Computed values

Q: What does r2SCAN give for the anti-B-sesquioxide-type Mg3N2(001) surface in C2/m (slab thickness = 10.6 Å)?
A: The electron work function is 3.6 eV.

Task: estimate the r2SCAN+rVV10 result for a Cu-on-Cr substitution in Cr6AlP in Pm-3 (on 1 of 24 sublattice sites).
Answer: DOS near E_F (about ±0.4 eV) 0.703 states/eV per atom

Q: What does PBEsol give for Ta3NbCo2Si4 in C2 (remark: doubtful: it relaxed to a cell whose proportions differ from the given one's by over 8%)?
A: The volume per atom is 14 Å3/atom.

Q: What does HISS give for the Zn2Al7(10-10) surface in P-31m (slab thickness = 16.9 Å) (remark: doubtful: it includes the strain energy of another functional's geometry)?
A: The surface energy is 1.0 J/m2.

Q: What does HSE12s give for a 2D sheet of At in Cmce (thickness 1 layer)?
A: The theoretical E_g is 1.4 eV.

Task: estimate the PBEsol result for a neutral vacancy on the Mn sublattice (next to 12 Mn) in Mn7Fe in Fm-3m (32-atom supercell).
Answer: mean outward relaxation of the nearest neighbours around the defect -0.073 angstrom and maximum host-atom displacement Δr_max 0.073 angstrom

Task: estimate the PBEsol result for a Sb-on-Mg substitution (site 1 of 2) in Mg2WMoO6 in R3 (on 1 of 8 sublattice sites).
Answer: DOS near E_F (about ±0.4 eV) 0.345 states/eV per atom, spin polarization near E_F -25.36 %, net spin magnetic moment per cell 6.986 μB and maximum local spin moment 1.494 μB

Task: estimate the HSE06 result for a substitutional La impurity (14-fold site) in W in Pm-3n (on 1 of 32 sublattice sites).
Answer: DOS near E_F (about ±0.4 eV) 0.381 states/eV per atom

Task: estimate the r2SCAN result for a neutral vacancy on the Au sublattice (next to 3 Ca, 1 Ga and 5 Mg) in Ca2Mg3Au2Ga in Cm (48-atom supercell).
Answer: mean outward relaxation of the nearest neighbours around the defect -0.006 angstrom and maximum host-atom displacement Δr_max 0.112 angstrom

Q: What does PBEsol give for a neutral N interstitial defect in HfRh2Ga in P4/mmm (32-atom supercell, referenced to the pure elements)?
A: The defect formation enthalpy ΔH_f is 0.3 eV.

Q: What does PBEsol give for the ScAgTe2(11-20) surface in R3m (slab thickness = 8.4 Å)?
A: The theoretical E_g is 1.0 eV.

Q: What does HSE06 give for the GaAs(100) surface in P4_2/mnm (slab thickness = 13.8 Å)?
A: The theoretical smallest valence-to-conduction band gap at the same k-point is 1.636 eV.
Experiment gives bulk GaAs (F-43m) a band gap of 1.42 eV (296 K, photoluminescence peak).

Task: estimate the HISS result for the BaLaAu4(100) surface in I-4m2 (slab thickness = 8.4 Å) (remark: doubtful: it includes the strain energy of another functional's geometry).
Answer: surface energy 0.7 J/m2

Q: What does HSE06+D3(BJ) give for a 2D sheet of HfZr2S3Se3 in Cm (thickness 1 layer) (remark: doubtful)?
A: The electron affinity (EA) is 4.9 eV.

Task: estimate the HSE06 result for TlCuBiCl6 in C2.
Answer: cell length a 7.086 angstrom, length of lattice vector b 11.51 angstrom, c-axis lattice parameter 7.112 angstrom, mass density 3.964 g cm⁻³, ⟨d_NN⟩ 2.499 angstrom and conventional unit cell angle β 94.86 degrees

Task: estimate the PBEsol+D3(BJ) result for the CdZn4Se4Te(100) surface in I-4m2 (slab thickness = 8.2 Å).
Answer: ionization potential (IP) 5.4 eV

Q: What does r2SCAN give for a (100) film of HfWTi2O8 (about 10 Å thick ({100} on the underlying tetragonal axes), with Se for the outermost O)?
A: The electron work function is 5.4 eV.

Task: estimate the LDA result for a neutral vacancy on the Ti sublattice (next to 1 Al, 1 Nb, 8 Ru and 4 Ti) in Ti3Nb2Ru6Al in Pmm2 (24-atom supercell, referenced to the pure elements) (remark: doubtful: it includes the strain energy of another functional's geometry).
Answer: defect formation enthalpy ΔH_f 3.9 eV

Q: What does PBEsol give for the Rh5InAl4(110) surface in P4/mmm (slab thickness = 8.4 Å)?
A: The electron work function is 4.8 eV.

Task: estimate the r2SCAN+SOC result for the Mo3IrPt2(100) surface in P2/m (slab thickness = 9.7 Å).
Answer: DOS near E_F (about ±0.2 eV) 0.780 states/eV per atom

Task: estimate the PET-OMAD-S (machine-learned potential) result for a neutral vacancy on the In sublattice (site 1 of 3) in Y2AuIn8 in P4/mmm (33-atom supercell, referenced to the pure elements).
Answer: defect formation enthalpy ΔH_f 0.9 eV

Task: estimate the r2SCAN result for Ca2LaFe3O9 in P-3m1.
Answer: net magnetization 0.8 μB per atom

Task: estimate the HSEsol result for the chalcopyrite InGaAs2(110) surface (slab thickness = 6.2 Å).
Answer: ionization potential (IP) 5.4 eV

Q: What does HSE06 give for a neutral S-on-Zr antisite (site 2 of 2) in ZrS2 in C2/m (36-atom cell)?
A: The theoretical widest band gap in the vicinity of the Fermi level is 1.836 eV and the theoretical highest occupied to lowest unoccupied eigenvalue gap is 1.836 eV.
In experiments on undoped ZrS2 (P-3m1), the band gap is 1.78 eV (single crystal, optical absorption).